With HSE06, we obtain for Ga2AlNSb2 in No. 156 a formation energy from the elements of 0.16 eV atom⁻¹. Calculations on Na2PdSe2 in No. 36 with r2SCAN+D3(BJ) (remark: doubtful: it includes the strain energy of another functional's geometry) yield a formation energy from the elements of -0.96 eV atom⁻¹. Calculations on Cs2SN2 in No. 166 with AM05 yield a formation energy from the elements of -0.76 eV atom⁻¹. With LDA, we obtain for Ir3Si in No. 140 (remark: doubtful: it includes the strain energy of another functional's geometry) a formation energy from the elements of -0.40 eV atom⁻¹. Experimentally, it has a formation enthalpy of -36.7 kcal/mol, or -0.398 eV/atom (298 K). With r²SCAN, we obtain for PdAuIn2 in No. 225 a formation energy from the elements of -0.32 eV atom⁻¹. Calculations on ordered Zn2Si0.5Ge0.5O4 in No. 216 with r²SCAN yield a formation energy from the elements of -1.93 eV atom⁻¹. Calculations on Ba2MgAs2 in No. 36 with MACE-MPA-0 (machine-learned potential) yield a formation energy from the elements of -1.03 eV atom⁻¹. Calculations on Ba2PdCuAl6 in No. 166 with PBEsol yield a formation energy from the elements of -0.35 eV atom⁻¹. With OFR2, we obtain for NiTe2 in No. 205 (remark: doubtful: it includes the strain energy of another functional's geometry) a formation energy from the elements of -0.20 eV atom⁻¹. Experiment gives NiTe2 (P-3m1) a formation enthalpy of -21 kcal/mol, or -0.304 eV/atom (298 K). Calculations on Cs2AgPbF6 in No. 225 with PBEsol yield a formation energy from the elements of -2.19 eV atom⁻¹. Calculations on RbBiSeTe in No. 160 with r²SCAN yield a formation energy from the elements of -0.81 eV atom⁻¹. With PBEsol, we obtain for Cs3ClI2 in No. 164 a formation energy from the elements of -1.81 eV atom⁻¹. Calculations on LiYS2 in I41/amd with AM05 yield a formation energy from the elements of -1.97 eV atom⁻¹. Calculations on TiCo2Al2 in No. 139 with r²SCAN (remark: doubtful) yield a formation energy from the elements of -0.34 eV atom⁻¹. With rev-vdW-DF2, we obtain for Li2SnPbBr6 in No. 6 a formation energy from the elements of -1.33 eV atom⁻¹. With r²SCAN, we obtain for Ta2NbN3 in No. 190 a formation energy from the elements of -1.35 eV atom⁻¹. With BEEF-vdW, we obtain for Ti3Co4Zn in No. 166 (remark: doubtful: it includes the strain energy of another functional's geometry) a formation energy from the elements of -0.38 eV atom⁻¹. Calculations on AgIrZn2 in No. 119 with PET-OMat-S (machine-learned potential) yield a formation energy from the elements of 0.00 eV atom⁻¹. With optB88-vdW, we obtain for PdAs2 in No. 58 a formation energy from the elements of -0.27 eV atom⁻¹. Calculations on VPSe in No. 71 with BEEF-vdW yield a formation energy from the elements of -0.50 eV atom⁻¹. With HSE06, we obtain for NiCu2Al in No. 123 (remark: doubtful: it includes the strain energy of another functional's geometry) a formation energy from the elements of -0.28 eV atom⁻¹. Calculations on BaZn2AlGe in No. 44 with HSE06 (remark: doubtful: it includes the strain energy of another functional's geometry) yield a formation energy from the elements of -0.36 eV atom⁻¹. With PBEsol, we obtain for BaCu2Si in No. 166 a formation energy from the elements of -0.29 eV atom⁻¹. Calculations on YC2 in No. 191 with MACE-MPA-0 (machine-learned potential) yield a formation energy from the elements of 0.62 eV atom⁻¹. When YC2 (I4/mmm) is measured, the formation enthalpy is -0.314 eV per atom (give or take 0.059, at 298 K, by Knudsen effusion mass spectrometry). Calculations on WNi2 in No. 63 with SevenNet-0 (machine-learned potential) yield a formation energy from the elements of -0.16 eV atom⁻¹. With mBEEF, we obtain for Sr3CaCl8 in Pm-3m a formation energy from the elements of -2.80 eV atom⁻¹. Calculations on GaAlAsSb in Pmc21 with PBEsol yield a formation energy from the elements of -0.21 eV atom⁻¹. With PBEsol, we obtain for RuIr3Ga4 in No. 229 a formation energy from the elements of -0.44 eV atom⁻¹. With RPA@r2SCAN, we obtain for rock-salt AlAs in No. 225 a formation energy from the elements of -0.31 eV atom⁻¹. As measured, AlAs (F-43m) has a formation enthalpy of -27.8 kcal/mol (298 K). With PBEsol, we obtain for FrGe2F5 in No. 139 a formation energy from the elements of -2.12 eV atom⁻¹. Calculations on HfAuAl in No. 194 with WC yield a formation energy from the elements of -0.57 eV atom⁻¹. Calculations on HfAu4Zn in No. 65 with HSE06 yield a formation energy from the elements of -0.42 eV atom⁻¹.